Tl2CrTi2S6 (space group P-1) was studied in r2SCAN shifted to the HSE06 gap, where its refractive index at 589 nm for light polarized at 33° to b equals 1.91, its n at 589 nm along the indicatrix axis 22° from the crystallographic c axis equals 3.21 and its principal refractive index at 589 nm (27° from a) equals 3.49.
monoclinic C5H4N2O7U (space group No. 14) was studied in r2SCAN+rVV10 shifted to the HSE06 gap, where its principal refractive index at 589 nm (37° from a) equals 1.68, its refractive index n along [010] at λ = 589 nm equals 1.92 and its n at 589 nm along the indicatrix axis 35° from the crystallographic c axis equals 1.94.
CeOBr2 (space group P21/m) was studied in r2SCAN+rVV10 shifted to the HSE06 gap, where its n at 589 nm along the indicatrix axis 5° from the crystallographic c axis equals 2.79, its refractive index at 589 nm nearly normal to the bc plane equals 3.07 and its refractive index n along [010] at λ = 589 nm equals 3.14.
Ca3Ge(SO4)2(OH)6·3H2O (space group P63/mmc) was studied in r2SCAN shifted to the HSE06 gap, where its real part of the refractive index at 589 nm with the electric field perpendicular to c equals 1.59 and its refractive index for 589 nm light polarised parallel to the c-axis equals 1.61. Experiment gives Ca3Ge(OH)6(SO4)2(H2O)3 (schaurteite) a refractive index of 1.569 (at 589 nm, in the basal plane). Experiment gives Ca3Ge(SO4)2(OH)6(H2O)3 (schaurteite, P-62c) a refractive index of 1.581 (at 589 nm, along c).
C5H9N3S (space group P-1) was studied in r2SCAN+rVV10 shifted to the HSE06 gap, where its n at 589 nm along the indicatrix axis 45° from the crystallographic c axis equals 1.57, its principal refractive index at 589 nm (25° from a) equals 1.81 and its refractive index at 589 nm for light polarized at 28° to b equals 2.52.
Within r2SCAN+U+rVV10 shifted to the HSE06 gap, trigonal CsScVBr6 (space group No. 149) is found to have a real part of the refractive index at 589 nm with the electric field perpendicular to c of 1.83 and a refractive index for 589 nm light polarised parallel to the c-axis of 1.80.
Within r2SCAN+rVV10 shifted to the HSE06 gap, C18H14N2O (space group C2/c) is found to have a n at 589 nm along the indicatrix axis 20° from the crystallographic c axis of 1.62, a refractive index n along [010] at λ = 589 nm of 2.10 and a principal refractive index at 589 nm (26° from a) of 2.93.
Within r2SCAN+rVV10 shifted to the HSE06 gap, monoclinic Dy4N2Te3 (space group No. 14) is found to have a principal refractive index at 589 nm (3° from a) of 2.87, a refractive index at 589 nm for light polarized nearly perpendicular to the ab plane of 3.11 and a refractive index n along [010] at λ = 589 nm of 3.12.
Within r2SCAN+U shifted to the HSE06 gap, orthorhombic NaPbFeO4 (space group No. 26) is found to have an index of refraction along a at a wavelength of 589 nm of 2.37, a refractive index n along [010] at λ = 589 nm of 2.41 and a refractive index for 589 nm light polarised parallel to the c-axis of 2.35.
monoclinic PbInO(AsO4) (space group No. 15) was studied in r2SCAN shifted to the HSE06 gap, where its principal refractive index at 589 nm (6° from a) equals 2.00, its refractive index at 589 nm for light polarized nearly perpendicular to the ab plane equals 2.02 and its refractive index n along [010] at λ = 589 nm equals 2.06.
Within r2SCAN shifted to the HSE06 gap, delafossite silver indium oxide (space group No. 166) is found to have a real part of the refractive index at 589 nm with the electric field perpendicular to c of 2.27 and a refractive index for 589 nm light polarised parallel to the c-axis of 2.17.
Within r2SCAN shifted to the HSE06 gap + spin-orbit coupling, orthorhombic bismuth oxysulphide (space group No. 58) is found to have an index of refraction along a at a wavelength of 589 nm of 3.72, a refractive index n along [010] at λ = 589 nm of 3.38 and a refractive index for 589 nm light polarised parallel to the c-axis of 3.92.
Within r2SCAN+U shifted to the HSE06 gap, NdFe3(BO3)4 (space group R32) is found to have a real part of the refractive index at 589 nm with the electric field perpendicular to c of 2.01 and a refractive index for 589 nm light polarised parallel to the c-axis of 1.92.
LaCrMoO6 (space group P-31c) was studied in r2SCAN+U shifted to the HSE06 gap, where its real part of the refractive index at 589 nm with the electric field perpendicular to c equals 2.41 and its refractive index for 589 nm light polarised parallel to the c-axis equals 2.27.
Within r2SCAN+rVV10 shifted to the HSE06 gap, rhombohedral K3Pm3ThSe8 (space group No. 166) is found to have a real part of the refractive index at 589 nm with the electric field perpendicular to c of 2.53 and a refractive index for 589 nm light polarised parallel to the c-axis of 2.29.
Mg3N2 (space group P63/mmc) was studied in r2SCAN shifted to the HSE06 gap, where its real part of the refractive index at 589 nm with the electric field perpendicular to c equals 2.20 and its refractive index for 589 nm light polarised parallel to the c-axis equals 2.35. In experiments on Mg3N2 (Ia-3), the refractive index is 2.3 (film, at 886 nm, spectroscopic ellipsometry).
rhombohedral CdAl4As4S (space group No. 160) was studied in r2SCAN shifted to the HSE06 gap, where its real part of the refractive index at 589 nm with the electric field perpendicular to c equals 2.97 and its refractive index for 589 nm light polarised parallel to the c-axis equals 3.01.
Within r2SCAN+rVV10 shifted to the HSE06 gap, triclinic RbNpH2Br8 (space group No. 2) is found to have a principal refractive index at 589 nm (45° from a) of 2.00, a n at 589 nm along the indicatrix axis 26° from the crystallographic c axis of 2.08 and a refractive index at 589 nm for light polarized at 35° to b of 2.17.
Within r2SCAN shifted to the HSE06 gap, Na3CuH4 (space group Pmn21) is found to have an index of refraction along a at a wavelength of 589 nm of 1.97, a refractive index n along [010] at λ = 589 nm of 2.01 and a refractive index for 589 nm light polarised parallel to the c-axis of 1.98.
Within r2SCAN shifted to the HSE06 gap, rhombohedral Ba3SeO6 (space group No. 148) is found to have a real part of the refractive index at 589 nm with the electric field perpendicular to c of 1.96 and a refractive index for 589 nm light polarised parallel to the c-axis of 1.95.
Within r2SCAN+rVV10 shifted to the HSE06 gap, SrMo2O5(SeO3)2 (space group P-1) is found to have a n(589 nm) for E ⊥ bc of 2.00, a n at 589 nm along the indicatrix axis 4° from the crystallographic c axis of 2.17 and a refractive index at 589 nm for light polarized at 3° to b of 2.21.
Within r2SCAN+rVV10 shifted to the HSE06 gap, triclinic C24H24MnN6O8S2 (space group No. 2) is found to have a n (λ = 589 nm, E ⊥ ac) of 1.63, a principal refractive index at 589 nm (22° from a) of 1.88 and a n at 589 nm along the indicatrix axis 31° from the crystallographic c axis of 2.82.
Within r2SCAN+rVV10 shifted to the HSE06 gap, monoclinic TlAlThS4 (space group No. 11) is found to have a principal refractive index at 589 nm (45° from a) of 2.54, a refractive index n along [010] at λ = 589 nm of 2.57 and a n at 589 nm along the indicatrix axis 26° from the crystallographic c axis of 2.57.
rhombohedral SrIn2P2 (space group No. 166) was studied in r2SCAN+rVV10 shifted to the HSE06 gap, where its real part of the refractive index at 589 nm with the electric field perpendicular to c equals 3.63 and its refractive index for 589 nm light polarised parallel to the c-axis equals 3.80.